r²SCAN gives CaPb$_{2}$ (R-3m) a crystal density of 7.395 g/cc, a mean nearest-neighbor separation of 3.162 Å, an a-axis lattice constant of 4.671 Å, a unit cell dimension c of 16.20 Å and an average Pb-site bond length (7 nearest neighbors) of 3.239 Å.
HSE06 predicts that Ag$_{2}$LaSbTe$_{3}$S (Pm) has a V/N of 29.0 Å³ per atom.
DSH gives AsS$_{2}$ (C2/m) ([010] axis strained uniaxially by +1%) a calculated band-gap energy of 1.57 eV.
PBEsol predicts that Si$_{3}$W$_{2}$C$_{2}$N$_{3}$ (R3m) (under an applied pressure of 16 GPa) has an a-axis lattice constant of 2.756 Å, a unit cell dimension c of 38.55 Å, a crystal density of 10.18 g/cc and a mean nearest-neighbor separation of 1.964 Å.
RPA@r2SCAN predicts that zirconium monotelluride (F-43m) has a structural energy difference relative to the I41md form of 914.5 meV atom⁻¹.
DD-RSH-CAM predicts that wolframite-type gallium tantalate (-2% equibiaxial strain in (010)) has a calculated E$_{g}$ (direct) of 6.824 eV.
PBEsol gives La$_{3}$In$_{3}$ZrTe$_{8}$ (R-3m) a V/N of 35.5 Å³ per atom.
r²SCAN predicts that Pt$_{3}$PdSe$_{8}$ (R-3m) has a DOS within ~0.4 eV of E$_{F}$ of 0.132 states/eV per atom.
PBEsol gives Fe5Co2Sn (I4/mmm) a min. optical phonon freq. at Γ (imag. as negative) of 101.6 1/cm.
LDA predicts that Ti$_{6}$NbAl$_{5}$ (P2/m) has a DOS within ~0.4 eV of E$_{F}$ of 0.857 states/eV per atom.
WC predicts that InAl$_{5}$As$_{4}$P$_{2}$ (P3m1) (under an applied pressure of 6 GPa) has a median photon energy of the optical transitions of 4.473 eV.
PET-MAD-S 1.6 (machine-learned potential) predicts that Cs$_{3}$AsF$_{6}$ (Fm-3m) has a V/N of 22.7 Å³ per atom.
SevenNet-0 (machine-learned potential) predicts that TiFeSb (P63mc) (remark: doubtful: it relaxed to a cell whose proportions differ from the given one's by over 8%) has a Hill shear modulus of 27.39 GPa, a modulus of elasticity (Hill average) of 76.62 GPa, a c$_{11}$ of 162.7 GPa, a c$_{12}$ of 132.5 GPa, a c$_{13}$ of 93.30 GPa and a c$_{33}$ of 173.4 GPa.
r²SCAN predicts that NiAg$_{5}$ (Cmmm) (same cell size and shape as PdAg$_{5}$) has a DOS within ~0.2 eV of E$_{F}$ of 0.366 states/eV per atom.
rev-vdW-DF2 gives In2SeS (P-6m2) (+1% biaxial strain in the (0001) plane) a V/N of 28.8 Å³ per atom.
PBEsol predicts that LaYSbAs (R3m) has a Debye temperature Θ$_{D}$ from the average sound velocity of 270.4 K.
PBEsol gives Re$_{5}$Ga (Cmmm) a ΔE$_{f}$ of 0.17 eV/atom.
PET-OMAD-S (machine-learned potential) gives purple plague (AuAl$_{2}$) (Fm-3m) a V/N of 18.0 Å³ per atom. In the lab, it shows a volume of 18.00 Å³/atom (diffraction).
rSCAN predicts that pyrite-type MgSe$_{2}$ (Pa-3) has a V/N of 22.6 Å³ per atom.
PBEsol gives Bi$_{3}$RuTi$_{2}$O$_{9}$ (P-3m1) a V/N of 12.2 Å³ per atom.
HSE06 gives Al2GeSe (I-42d) (-0.8% biaxial strain in the (001) plane) a V/N of 23.5 Å³ per atom.
TASK predicts that tungsten dioxide (R3m) has a calculated E$_{g}$ (direct) of 1.840 eV.
MACE-MPA-0+D3(BJ) (machine-learned potential) predicts that C$_{2}$N$_{2}$S$_{2}$Se (Pnma) (+2.4% equibiaxial strain in (001)) has an E$_{strain}$ of 1.768 meV atom⁻¹ and a mean biaxial stress (tension positive) of 0.583 GPa.
MACE-MPA-0 (machine-learned potential) gives BaSnBi$_{2}$ (Cmcm) (remark: without LO-TO splitting) a highest optical phonon frequency at Γ of 99 1/cm.